First-principles data

## LiCa2AsSe in P6_3/mmc, #194
HSE06 results
computed band gap Eg: 2.0 eV

## Ca2Y2HfSi3O13 (001) in P-1, #2
band alignment in G0W0 (on r2SCAN's bands) results
G0W0 ionization potential of the most stable surface: 6.61 eV
G0W0 electron affinity of the most stable surface: -0.04 eV

## MnHfO3 in Ibca, #73, neutral O vacancy, O-rich
r2SCAN+U results
energy of formation: 6.3 eV

## Ra(NO3)2 in Pnma, (201) surface
r2SCAN+rVV10 results
surface energy: 0.3 J m-2

## AlPS4 in I-4, #82
HSE06 results
computed min. direct gap: 3.82 eV
mass density: 2.23 g cm⁻³
signed distance to the hull of all other phases (positive above): 40 meV atom⁻¹

## Ba4Zn2O in P4/mmm, #123
r2SCAN results
mass density: 4.96 g cm⁻³
signed distance to the hull of all other phases (positive above): 39 meV atom⁻¹
E_coh per atom: 2.86 eV/atom
density of states at the Fermi level: 0.60 per eV per atom

## Ni8CrNb15O48 in P1, #1
r2SCAN+U results
remark: the magnetic order is undecided
site magnetic moment (max.): 1.70 μB
magnetization: 0.25 T
energetic preference for ferromagnetism over the lowest-lying alternative ordering: 0.0 meV per magnetic atom

## ordered Mg0.5Cd0.5Te in I-42d, #122
r2SCAN+rVV10 results
mass density: 4.79 g cm⁻³
signed distance to the hull of all other phases (positive above): 3 meV atom⁻¹
E_coh per atom: 2.81 eV/atom

## AgHF2 in Amm2, #38
r2SCAN results
cell volume per atom: 13 Å3/atom

## Al2Si34C35O in Pmm2, #25
r2SCAN results
cell volume per atom: 10 Å3/atom

## BiRhHf15Ti7O48 in Cmm2
r2SCANh results
computed SOC-corrected band gap: 2.07 eV
signed distance to the hull of all other phases (positive above): 61 meV atom⁻¹

## BiNb3O9 in P2_1, #4, without spin polarization
r2SCAN results
cell volume per atom: 13 Å3/atom

## NaCoGa6 (210) in P4/mmm, #123, without spin polarization
r2SCAN results
E_vac − EF: 3.9 eV

## CoV2O4 in Fd-3m
a learned potential, on slabs that it relaxed and DFT didn't results
area-weighted surface energy of the Wulff shape (MLIP-relaxed slabs, no DFT relaxation): 1.77 J m-2
Wulff area fraction of the main facet family from slabs relaxed with a machine-learning potential but not with DFT: 54 %
flatness of the Wulff polyhedron based on surface slabs relaxed only with a machine-learned force field: 1
elongation of the equilibrium crystal shape from slabs relaxed with a machine-learned potential rather than DFT: 1
Wulff shape sphericity (MLIP-relaxed slabs, no DFT relaxation): 0.96

## Cs4Li3TaAs4 (001) in I-42m, #121
r2SCAN+rVV10 results
surface energy: 0.2 J m-2

## K2NaRuO5 in P3_121, #152
a learned potential, harmonic, on a structure that the potential relaxed and DFT didn't results
frequency of the softest zone-centre optic mode with a machine-learning interatomic potential (negative when imaginary): -79 1/cm
maximum phonon frequency at Γ from a machine-learned interatomic potential (no NAC): 784 1/cm
lowest cell-doubling zone-boundary phonon frequency (MLIP, imaginary modes shown as negative): -75 1/cm
largest imaginary phonon frequency from a machine-learning potential (given as negative, 0 if none): -79 1/cm
upper limit of the phonon spectrum predicted by an ML potential: 798 1/cm

## CsTlMgSnO4 in P4/nmm, #129
HSE06 results
formation energy from the elements: -1.5 eV/atom

## Ba2O(O2) in C2/m, #12
the study of doping limits (r2SCAN+rVV10, against HSE06's band edges) results
p-type doping limit above the VBM: 0.57 eV

## beta-Sr2SiO4 in P21/c
HSE06 results
formation energy from the elements: -3.1 eV/atom
observed: formation enthalpy -2329 kJ/mol (monoclinic)

## Mg6ZrO8 in Fm-3m, #225
r2SCAN results
incompressibility: 137 GPa

## MnGaO3 in Ibca, #73
HSE06 results
computed min. direct gap: 3.34 eV
mass density: 5.64 g cm⁻³
signed distance to the hull of all other phases (positive above): 9 meV atom⁻¹

## Zr4Mn3Fe3CoRu in P3m1, #156
r2SCAN results
mass density: 7.64 g cm⁻³
signed distance to the hull of all other phases (positive above): 67 meV atom⁻¹
E_coh per atom: 5.01 eV/atom
density of states at the Fermi level: 0.64 per eV per atom

## CaPt8 in I4/mmm, #139, neutral Pt vacancy
r2SCAN results
net moment change per monovacancy (ΔM_vac): 0.00 μB

## Nb3MoTe2 in P4mm
rev-vdW-DF2 results
magnetization M: 0.0 Bohr magnetons per atom

## CaAuSb in P6_3mc, #186
r2SCAN results
shear modulus of elasticity: 29 GPa
elastic modulus: 73 GPa

## RbKBa4SbAsO2 in Pmma, #51
HSE06 results
computed min. direct gap: 0.96 eV
computed SOC-corrected band gap: 0.84 eV

## CuO2 in Pnnm, #58
r2SCAN+U+rVV10 results
cell volume per atom: 10 Å3/atom
observed: CuO2 (Fmmm): volume 18.93 Å³/atom (diffraction)

## AuWSbO6 in C2
r2SCAN+U results
formation energy from the elements: -1.4 eV/atom

## Cd2TiTe4 in I-4
r2SCAN+rVV10 results
incompressibility: 27 GPa

## Zr4CuAl7 (010) in P2/m, #10
r2SCAN results
surface energy: 1.9 J m-2

## CaTe (10-13) in P6_3/mmc, #194
r2SCAN+rVV10 results
surface energy: 0.7 J m-2

## Ge24PN31 (10-11) in R3m, #160
r2SCAN results
surface energy: 1.2 J m-2